Calculated properties

Task: estimate the AM05 result for orthorhombic CuFe2S3 (remark: it relaxed far from the starting structure).
Answer: a-axis lattice constant 5.885 Å, unit-cell edge length b 9.638 Å and length of lattice vector c 6.287 Å
As measured, it has a = 6.234, b = 11.12, c = 6.468 Å (X-ray focusing powder camera, on the paper's own axes).